According to DFT (PBEsol), low-temperature orthorhombic La$_2$NiO$_4$ (remark: doubtful: it relaxed to a cell whose proportions differ from the given one's by over 8%) has a calculated band-gap energy of 0.00 eV. In the lab, La2NiO4 (Cmce) shows an optical gap of 4.0 eV (for charge-transfer excitations, at an unstated temperature).

According to r2SCAN meta-GGA, FePd3 (I4/mmm) has an incompressibility of 184 GPa. Experimentally, FePd3 (atomically ordered cubic (Cu3Au type), Pm-3m) has a bulk modulus of 188 GPa (single crystal, high-pressure single-crystal neutron diffraction).

According to HISS, orthorhombic TaMoRuCo$_4$Rh (Amm2) (+3% uniaxial strain along [100]) has a calculated band-gap energy of 0.00 eV.

According to MACE-MPA-0 (machine-learned potential), hexagonal LuAgO$_2$ (P6$_3$/mmc) has a formation energy per atom of -2.51 eV per atom.

According to HSE06@PBE, LaLuO3 (Pnma) (remark: doubtful: a single step from semilocal orbitals may not be sound here) has a calculated band-gap energy of 7.50 eV. Experiment gives LaLuO3 (Pnma) an optical gap of 5.6 eV (at an unstated temperature, on a single crystal).

At the PET-OMat-S (machine-learned potential) level, tetragonal Ta$_5$W$_4$Ni (P4/mmm) shows a C$_{44}$ of 60.05 GPa, a Voigt-Reuss-Hill Poisson ratio ν$_{VRH}$ of 0.368, a longitudinal sound velocity v$_l$ (polycrystalline) of 4.298 km/s, a v$_t$ (polycrystal) of 1.962 km/s and a Debye temperature from elastic wave velocities of 258.0 K.

According to M08-HX, cubic double perovskite Ba$_2$ZnUO$_6$ has a calculated band-gap energy of 7.40 eV.

According to LDA (VWN), δ-AuSn (+2% biaxial strain in the (0001) plane, other dimensions held) has a mean density of states in a window of roughly ±0.2 eV centred on E$_F$ of 0.341 states/eV per atom and a ⟨v$_F$⟩ of 11.32 10⁵ m/s.

According to DFT (PBEsol), an isolated sheet of TaMoS$_2$Se$_2$ has a mean density of states in a window of roughly ±0.2 eV centred on E$_F$ of 0.560 states/eV per atom.

According to r2SCAN-L, cubic Sr$_2$Au$_6$In (Fm-3m) (at 1 GPa) (remark: doubtful) has a mean density of states in a window of roughly ±0.2 eV centred on E$_F$ of 0.237 states/eV per atom.

At the DFT (PBEsol) level, orthorhombic Sc$_2$Pd$_2$Ge$_3$ (Cmcm) shows a formation energy per atom of -0.80 eV per atom.

At the DFT (PBEsol) level, Fe4PtPd (F-43m) (-1% uniaxial strain along [001]) shows a D$_{calc}$ of 11.88 g/cm³, an average nearest-neighbor distance ⟨d$_{NN}$⟩ of 2.473 angstrom, a shortest bond length from Pt to its first coordination sphere of 2.737 angstrom, a d$_{max}$ from Pt to its first coordination shell of 2.878 angstrom and a mean lateral strain ε$_{lat}$ of 0.338 %.